Task: estimate the DFT-HSE06 result for InAl3P2Sb2 (R3m) (+1% biaxial strain in the (0001) plane).
Answer: theoretical smallest direct gap 1.130 eV, energy relative to the unstrained cell 2.251 meV/atom and mean in-plane stress, positive in tension 1.366 GPa

Task: estimate the DFT-r2SCAN result for LaBaTeS (C2/m, #12).
Answer: volume 33 Å³ per atom

In experiments on unstrained V2Mg3O8 (orthorhombic, Cmce), the static permittivity is 9.1 (ceramic, microwave frequency, sintered at 1050 C).
Q: What does DFT-PBEsol give for V2Mg3O8 (Cmce, #64) (biaxially strained by +1.5% in the (100) plane, cell otherwise fixed)?
A: The static dielectric constant is 10.

In the lab, unstrained TiZnO3 (R-3) shows a static permittivity of 21 (ceramic, microwave frequency).
Q: What does DFT-r2SCAN give for ilmenite-type TiZnO3 (R-3, #148) (uniaxially strained by +2.25% along [0001], zero transverse strain)?
A: The static dielectric constant is 26.

When unstrained TiO2 (P42/mnm) is measured, the highest zone-centre phonon is 828 cm⁻¹ (300 K, polarised Raman).
Q: What does DFT-PBEsol give for TiO2-II ([001]–[100] shear strain: +5.4%) (remark: without LO-TO splitting)?
A: The highest zone-center phonon is 805 cm⁻¹.

Q: What does DFT-HSE06 give for CuPdScGe2 (I-4m2, #119)?
A: The volume is 16 Å³ per atom.

Q: What does PBEsol on HSE06 bands+SOC give for B2NP (I-42d, #122) (biaxially strained by -3.6% in the (001) plane) (remark: doubtful)?
A: The electron mobility at 300 K (in the strained plane, on average) is 839.9 cm²/(V s) and the hole mobility at 300 K (normal to the strained plane) is 352.9 cm²/(V s).

Task: estimate the DFT-PBEsol result for Hf2ZrO6 (Cm, #8).
Answer: lowest optical phonon at the zone centre (negative if imaginary) -103.0 cm⁻¹, mean electronic relative permittivity 4.753 and long-wavelength refractive index (mean over directions) 2.180